compound	symmetry	case	observed	method	result
monoclinic Hg2HfCl6	C2/m	-	-	r2SCAN+rVV10	V/N 29 Å3/atom
tetragonal Rh4GeP	P4/mmm	wavelength: 960, thickness: 10	-	r2SCAN, from the optical spectrum	plasma frequency of the Drude term 6.87 eV
rhombohedral Ba2SrTeO6	R-3	-	-	r2SCAN+rVV10	magnetic moment 0.0 μB per atom
tetragonal BaAg2Sn2	I4/mmm	-	-	r2SCAN, from the optical spectrum	plasma frequency of the Drude term 5.15 eV
cubic BaAu4As12	Im-3	-	-	a learned potential, Reuss's bound at 300 K, on a structure that the potential relaxed and DFT didn't	MLIP-predicted bulk modulus (Reuss average) at 300 K 85.1 GPa
orthorhombic bismuth monobromide (BiBr)	Pnma	-	-	r2SCAN+rVV10	formation enthalpy -0.5 eV atom⁻¹
KLaNb4O12	Amm2	-	-	r2SCAN	V/N 14 Å3/atom
Hg2SeS	P-4m2	-	-	r2SCAN	maximum p-type power factor along the best axis at 300 K (τ = 10 fs) 11.5 μW/(cm K²); hole m*_cond at p = 10²⁰ cm⁻³ and 300 K 0.76 m_0; two-signed Seebeck coefficient at 300 K -49 uV/K; N_v*K* for holes (p = 10²⁰ cm⁻³, T = 300 K) 2.7; undoped Seebeck coefficient at 300 K on which both scattering models agree -50 uV/K
CsH	Cmcm	-	CsH (Fm-3m): band gap = 4.4 eV (at zero pressure)	HSE06	theoretical lowest direct bandgap 3.55 eV
monoclinic BaPtV2O8	C2/m	-	-	r2SCAN	formation enthalpy -2.3 eV atom⁻¹
rutile-type ZrO2	P42/mnm	-	-	r2SCAN	DOS effective mass of electrons m_de 3.09 m_0; electron effective mass in the lightest direction 0.91 m_0; heaviest principal electron mass 1.05 m_0; energy of the next band above the CBM at the same k-point, relative to the CBM 0.19 eV; hole DOS mass 1.95 m_0; lowest hole effective mass in any crystal direction 1.89 m_0
rhombohedral rubidium iodate (RbIO3)	R3m	-	-	G₀W₀@r2SCAN (with r2SCAN's spin-orbit coupling added)	theoretical smallest direct gap from G0W0 with spin-orbit coupling 4.89 eV; theoretical offset of the smallest direct gap above the band gap in G0W0 with SOC 0.00 eV
monoclinic Na2(NO2)(NO3)	C2	-	-	r2SCAN	ε_inf 2.24; frequency of the lowest-lying optic mode at the zone centre 67 cm^-1; ω_max(Γ) with LO–TO splitting 1463 cm^-1; mean wavenumber of the polar vibrational modes 96 cm^-1
triclinic K2ZrSnTe5	P-1	-	-	r2SCAN+rVV10	ρ 4.86 g/cm³; formation energy ΔE_cp relative to the most competing phases 69 meV atom⁻¹; atomisation energy per atom 3.49 eV atom⁻¹
monoclinic Na2Cd2TeO6	C2/m	-	-	r2SCAN+rVV10	largest Brillouin scattering figure of merit n⁷p²/ρv 67.0 10⁻⁹ m² s/kg; pressure dependence of the mean index of refraction d⟨n⟩/dP 3.79 10⁻³ per GPa; largest stress-optical coefficient 7.44 per TPa; max. AOFM for longitudinal acoustic waves 3.51 10⁻¹⁵ s³/kg
orthorhombic palladium dioxide (PdO2)	Pnnm	temperature: 300	-	Boltzmann equation in PET-OMAD (on a structure that the potential relaxed and DFT didn't)	direction-averaged lattice thermal conductivity at 300 K from the phonon BTE with a machine-learning interatomic potential 54.30 W/m-K; phonon thermal conductivity in the direction of highest conductivity at 300 K from Boltzmann transport calculations with an ML potential 70.40 W/m-K; MLIP-BTE phonon thermal conductivity at 300 K, minimised over all directions 45.7 W/m-K; κ_L anisotropy (max/min) at 300 K from the phonon BTE with an ML potential 1.54; average isotopically pure lattice thermal conductivity at 300 K (BTE, machine-learning potential) 58.40 W/m-K; MLIP-BTE average phonon linewidth normalized by frequency at 300 K 0.5 %
monoclinic ScTaSe2S2	C2/m	-	-	HSE06 with spin-orbit coupling	signed inversion gap at the HSE06 level (positive if normal, negative if inverted) -0.36 eV
moncheite (platinum ditelluride)	-	-	plasma energy = 3.43 eV (in the basal plane, at 10 K, from infrared reflectivity, on a single crystal)	PBEsol	ρ_el-ph (T = 300 K, lowest-resistivity direction) 17.31 uOhm cm; ρ_max/ρ_min over crystal directions 1.21; electron-phonon resistivity at 77 K in the Ziman approximation 3.45 uOhm cm; relative temperature coefficient of the electron-phonon resistivity, d(ln ρ)/dT, at 300 K 0.35 % per K; τ_Drude(300 K) 11.8 fs; plasma frequency (PBEsol) 4.75 eV
rhombohedral magnesium carbonate (MgCO3)	R32	-	-	HSE06	theoretical bandgap 7.0 eV
tetragonal Re2BeAlSi2	P4mm	-	-	r2SCAN	DOS at the Fermi level 0.57 per eV per atom
Li4Cd5As5	R3m	-	-	r2SCAN	ρ 5.27 g/cm³; formation energy ΔE_cp relative to the most competing phases 38 meV atom⁻¹; atomisation energy per atom 2.35 eV atom⁻¹; DOS at the Fermi level 0.21 per eV per atom
tetragonal Ru2Be	I4/mmm	-	-	r2SCAN	ρ 10.09 g/cm³; formation energy ΔE_cp relative to the most competing phases 45 meV atom⁻¹; atomisation energy per atom 5.66 eV atom⁻¹; DOS at the Fermi level 0.80 per eV per atom
orthorhombic CsNbN2	Ima2	no spin	-	r2SCAN	V/N 21 Å3/atom
TiTcRuSb	P4/nmm	element: Sb	-	a learned potential, harmonic, on a structure that the potential relaxed and DFT didn't	wavenumber of the lowest-lying q = 0 optical phonon computed with an ML potential (negative for an unstable mode) 131 cm^-1; highest zone-centre mode wavenumber from an ML force field neglecting LO/TO splitting 307 cm^-1; lowest phonon frequency at cell-doubling wavevectors from a machine-learning potential (negative if imaginary) 89 cm^-1; largest imaginary phonon frequency from a machine-learning potential (given as negative, 0 if none) 0 cm^-1; highest phonon frequency from a machine-learned interatomic potential 326 cm^-1; average phonon frequency from a machine-learning interatomic potential 201 cm^-1